DFT results

PBEsol run on TaZrC2 in R-3m finished: bulk modulus = 289 GPa
MACE-MPA-0 (machine-learned potential) run on Ni₂GeSi₂ in I4/mmm, No. 139 (remark: doubtful: it relaxed to a cell whose proportions differ from the given one's by over 8%) finished: bulk modulus = 119 GPa
PET-OMat-S (machine-learned potential) run on RuZrTiN₃ in P3m1, No. 156 finished: bulk modulus = 251 GPa
PBEsol run on CdZnS₂ in P3m1, No. 156 finished: bulk modulus = 67 GPa
SevenNet-0 (machine-learned potential) run on Cd₃Mg₄O₇ in Imm2, No. 44 finished: bulk modulus = 104 GPa
MACE-MPA-0 (machine-learned potential) run on δ-HfN finished: bulk modulus = 283 GPa [measured: bulk modulus 260 GPa]
PET-OMAD-S+D3(BJ) (machine-learned potential) run on Ga4TeSe3 in P3m1 finished: bulk modulus = 38 GPa
PET-OMat-S (machine-learned potential) run on Zn₃S₂Se in I4̄m2, No. 119 finished: bulk modulus = 64 GPa
PBE run on w-AlN finished: bulk modulus = 194 GPa [measured: bulk modulus 207.9 GPa (wurtzite)]
MACE-MPA-0 (machine-learned potential) run on face-centered cubic Co finished: bulk modulus = 206 GPa [measured: bulk modulus 182 GPa (300 K)]
MACE-MPA-0 (machine-learned potential) run on vacancy-ordered double perovskite Rb₂PtBr₆ finished: bulk modulus = 12 GPa
PBEsol run on Ga₂AlN₃ in P6₃mc, No. 186 finished: bulk modulus = 193 GPa
AM05 run on rocksalt TaC in Fm3̄m, No. 225 finished: bulk modulus = 352 GPa [measured: bulk modulus 330 GPa]
PBEsol run on SiC in R-3m finished: bulk modulus = 199 GPa [measured: SiC (β (cubic), F-43m): bulk modulus 224 GPa]
PBEsol run on Sr₄Te₃Se in Pm3̄m, No. 221 finished: bulk modulus = 37 GPa
LDA run on CdInAlO₄ in R3m, No. 160 finished: bulk modulus = 171 GPa
PET-OMat-S (machine-learned potential) run on MnNiC₂O₆ in R3̄, No. 148 finished: bulk modulus = 109 GPa
WC run on zinc-blende CdSe in F-43m finished: bulk modulus = 53 GPa [measured: CdSe (wurtzite, P63mc): bulk modulus 53 GPa]
EAM (force field) run on Co3Fe in C2/m finished: bulk modulus = 164 GPa
PBEsol run on MgZr₃ in Pm3̄m, No. 221 finished: bulk modulus = 85 GPa
PBEsol run on NiRu in P4/mmm, No. 123 finished: bulk modulus = 287 GPa
MACE-MPA-0 (machine-learned potential) run on Mg₄As₂Te in P4/mmm, No. 123 finished: bulk modulus = 46 GPa
PBE run on GaAlPSb in I212121 finished: bulk modulus = 60 GPa
PBEsol run on K₂AgBr₃ in P3̄m1, No. 164 finished: bulk modulus = 24 GPa
AM05 run on WS₃ in Pm3̄m, No. 221 finished: bulk modulus = 103 GPa
PBEsol run on InGa₃Al₂P₆ in P3m1, No. 156 finished: bulk modulus = 81 GPa
GFN1-xTB (tight binding) run on WMo₃S₈ in Pmm2, No. 25 (remark: doubtful: it relaxed to a cell whose proportions differ from the given one's by over 8%) finished: bulk modulus = 56 GPa
PET-OMAD-S (machine-learned potential) run on Ta2Nb3C5 in Amm2 finished: bulk modulus = 262 GPa
PBEsol run on RbCoF3 in Pm-3m finished: bulk modulus = 83 GPa [measured: bulk modulus 80 GPa (from the measured elastic constants of Rousseau et al. 1974)]
MACE-MPA-0 (machine-learned potential) run on HfTiVN₃ in I4mm, No. 107 finished: bulk modulus = 254 GPa
PET-OMAD-S (machine-learned potential) run on Sc3In2N5 in I4/mmm finished: bulk modulus = 187 GPa
PBEsol run on rutile GeO2 in P42/mnm finished: bulk modulus = 229 GPa [measured: bulk modulus 259 GPa (single crystal, ultrasonics)]